Calculated properties

rhombohedral Nb3W (R-3m, No. 166) | HSE06 | calculated band gap: 0.00 eV
tetragonal Pt2CuAl(100) (I4/mmm, No. 139), film thickness 8.0 Å | SOGGA | work function: 4.93 eV
NpRh3 (R-3m) | HSE06 | calculated band gap: 0.00 eV; vs experiment: NpRh3 (Pm-3m): band gap 0 eV (a metal, no gap)
Mg2TaAlB8 (P6/mmm), neutral Ta vacancy, 48-atom cell | r2SCAN | mean outward shift of the defect site's first shell of neighbours: -0.061 Å | largest shift of a host atom: 0.106 Å
monoclinic Ga3NAsSb (Cm, No. 8), neutral N_i center, 36-atom supercell | HSE06 | density of states within about 0.4 eV of the Fermi level: 0.103 states/eV per atom
orthorhombic SrB4O7 (Pmn2_1, No. 31) | HSE06 | lattice constant a: 10.73 Å | lattice constant b: 4.424 Å | lattice constant c: 4.231 Å; vs experiment: a = 10.706, b = 4.431, c = 4.237 Å (diffraction, on the paper's own axes)
rhombohedral Y2Ga3Al3(10-11) (R-3m, No. 166), film thickness 10.4 Å | MS0 (remark: doubtful: it includes the strain energy of another functional's geometry) | surface energy: 1.04 J/m²
monoclinic K2OsBr6 (C2/m, No. 12) | optPBE-vdW | magnetic moment: 0.22 μB per atom
Sr2Ca4SeTe5 (C2/m) | r2SCAN (remark: doubtful) | electron effective mass: 0.37 electron masses
orthorhombic perovskite YInO3(100), film thickness 8.7 Å | MS0 | calculated band gap: 2.29 eV; vs experiment: bulk YInO3 (P63cm): band gap 3.8 eV (powder, diffuse reflectance edge)
Sr2Ca2MgIn3 (R3m) | PBEsol | density of states within about 0.4 eV of the Fermi level: 0.563 states/eV per atom | shear modulus (Hill average): 20.01 GPa | Young's modulus (Hill average): 49.71 GPa | highest zone-centre vibration of the computed cell: 183.3 cm⁻¹ | energy of mixing from Sr4MgIn3 and Ca4MgIn3 in the R-3m structure: 6.696 meV/atom | Poisson's ratio (Hill average): 0.242
monoclinic Y2RhSi2 (C2/m, No. 12), neutral V_Rh center, 30-atom simulation cell, with respect to the elemental phases | PET-MAD-S 1.6 (machine-learned potential) | formation energy: 2.69 eV
orthorhombic YPS (Pnma, No. 62), Sr_Y center (site 2 of 2), 1 in every 16 substituted | HSE06 (remark: doubtful) | net spin moment of the cell: 0.500 μB | largest spin moment on one atom: 0.043 μB
monoclinic Ba3Ga2Si4 (C2/m, No. 12) | SOGGA | density of states within about 0.2 eV of the Fermi level: 0.457 states/eV per atom
tetragonal HfTiCu (P4/mmm, No. 123) | PET-MAD-S 1.6 (machine-learned potential) | shear modulus (Hill average): 55.12 GPa | Young's modulus (Hill average): 142.4 GPa | elastic constant C11: 177.7 GPa | elastic constant C12: 66.49 GPa | elastic constant C13: 96.57 GPa | elastic constant C33: 148.7 GPa
Mg6Sn2O (P-3m1) | PBEsol | bulk modulus: 57 GPa